* monoclinic vanadium dioxide in #14, no spin: r²SCAN mean atomic volume 9.7 Å³/atom [experiment: VO2 (P21/c): volume 9.79 Å³/atom (diffraction)]
* Au2IrO3 in #12: r²SCAN mean atomic volume 14.1 Å³/atom